{"formula": "NiMo", "sg": "P4/mmm", "xc": "rSCAN", "density of states within about 0.2 eV of the Fermi level [states/eV per atom]": 0.994, "mean Fermi velocity [10⁵ m/s]": 4.097}
{"formula": "La2YLuO6", "sg": "Pm", "xc": "DFT-PBE", "mean electron effective mass [electron masses]": 1.42}
{"formula": "GeSi3O8", "sg": "Immm", "case": "-1.5% biaxial strain in the (010) plane", "xc": "PET-OMat-S (machine-learned potential)", "remark": "without LO-TO splitting", "highest zone-center phonon frequency [cm⁻¹]": 916}
{"formula": "ordered Mg0.4Cd0.2Zn0.4Se", "sg": "Imm2", "xc": "DFT-r2SCAN", "remark": "without LO-TO splitting", "highest zone-center phonon frequency [cm⁻¹]": 336}
{"formula": "K6MgTe4", "sg": "P6_3mc", "xc": "PBE+D3(BJ)", "remark": "doubtful: it includes the strain energy of another functional's geometry", "formation energy [eV per atom]": -1.06}
{"formula": "Sc3Ge2Cl", "sg": "P-3m1", "xc": "DFT-PBEsol", "formation energy [eV per atom]": -1.00}
{"formula": "Li2SbBiO6", "sg": "R3", "xc": "RPBE", "remark": "doubtful: it includes the strain energy of another functional's geometry", "formation energy [eV per atom]": -1.19}
{"formula": "ordered Hf0.5Zr0.5SiO4", "sg": "I-4m2", "case": "-1% (110) biaxial strain", "xc": "DFT-PBEsol", "volume [Å³ per atom]": 10.7}
{"formula": "Te-I", "xc": "r2SCAN+D3(BJ)", "remark": "without LO-TO splitting", "highest zone-center phonon frequency [cm⁻¹]": 138, "observed": "highest zone-centre phonon 141 cm⁻¹ (Raman at room temperature)"}
{"formula": "GeSi2O6", "sg": "C2", "case": "+2% [001] uniaxial strain, lateral dimensions fixed", "xc": "DFT-PBEsol", "mean electron effective mass [electron masses]": 0.53}
{"formula": "ScInAl2O6", "sg": "R3", "xc": "MACE-MPA-0+D3(BJ) (machine-learned potential)", "elastic constant C44 [GPa]": 98.77, "Poisson's ratio (Hill average)": 0.260, "longitudinal speed of sound in a polycrystal [km/s]": 7.810, "transverse speed of sound in a polycrystal [km/s]": 4.450, "elastic Debye temperature [K]": 681.9}
{"formula": "Ru11Pt", "sg": "Pmm2", "case": "+1.5% uniaxial strain parallel to [100]", "xc": "GFN1-xTB (tight binding)", "energy relative to the unstrained cell [meV/atom]": 3.415, "uniaxial stress, positive in tension [GPa]": 4.525}
{"formula": "NdFe6Ga6", "sg": "Immm", "xc": "DFT-PBE", "lattice constant a [Å]": 5.050, "lattice constant b [Å]": 8.594, "lattice constant c [Å]": 8.711}
{"formula": "TaCo2Ni", "sg": "Pmm2", "xc": "RPBE", "density of states within about 0.2 eV of the Fermi level [states/eV per atom]": 0.827, "mean Fermi velocity [10⁵ m/s]": 2.759, "spin polarisation near the Fermi level [%]": -41.39, "largest spin moment on one atom [μB]": 1.419}
{"formula": "MoSSe", "sg": "P-6m2", "case": "-0.75% (0001) biaxial strain", "xc": "PBE+D3(BJ)", "strain normal to the (0001) plane [%]": 0.284}
{"formula": "SrPbNb2O6", "sg": "P4/mmm", "case": "+1% (001) biaxial strain", "xc": "DFT-PBE", "lattice constant a [Å]": 4.109, "lattice constant c [Å]": 8.114, "density [g/cm³]": 6.989, "mean distance to the nearest neighbour [Å]": 2.205, "shortest distance from Pb to its first shell of neighbours [Å]": 2.906, "longest distance from Pb to its first shell of neighbours [Å]": 2.923}
{"formula": "Ga5BAs6", "sg": "Cm", "xc": "HSE03", "theoretical smallest direct gap [eV]": 0.940}
{"formula": "PtNiGeSi", "sg": "Pmn2_1", "case": "+2.4% (100) biaxial strain", "xc": "SCAN", "remark": "doubtful: the k-mesh, or the interpolation on it, may be too coarse", "density of states within about 0.2 eV of the Fermi level [states/eV per atom]": 0.317}
{"formula": "defect chalcopyrite ZnIn2Se4", "case": "+2% biaxial (001) strain at constant perpendicular cell length", "xc": "HSE06+D3(BJ)", "theoretical smallest direct gap [eV]": 1.933, "observed": "unstrained ZnIn2Se4 (thiogallate, I-4): smallest direct gap 1.82 eV (300 K, optical)"}
{"formula": "Sr2HfFeO6", "sg": "Fm-3m", "xc": "LAK", "net magnetic moment [μB per atom]": 0.20}
{"formula": "CdNi2Nb2O9", "sg": "Cmc21", "xc": "DFT-r2SCAN", "theoretical gap between filled and empty bands at the mesh's k-points, which can be wider than the band gap (0 if under 0.1 eV) [eV]": 0.00}
{"formula": "Pb2TiSnO6", "sg": "Pmm2", "case": "+0.75% (100) biaxial strain", "xc": "DFT-PBE", "volume [Å³ per atom]": 13.9}
{"formula": "ordered CsNiCl1.5I1.5", "sg": "Cm", "case": "non-spin-polarized", "xc": "DFT-PBEsol", "remark": "doubtful: it includes the strain energy of another functional's geometry", "energy relative to the ferromagnetic start [meV per Ni atom]": 405.2}
{"formula": "ZrSb2O", "sg": "Cmmm", "xc": "DFT-PBEsol", "density [g/cm³]": 6.181, "mean distance to the nearest neighbour [Å]": 2.565, "lattice constant a [Å]": 5.830, "lattice constant b [Å]": 5.862, "lattice constant c [Å]": 11.03, "mean distance from the Sb site to its 7 nearest neighbours [Å]": 3.045}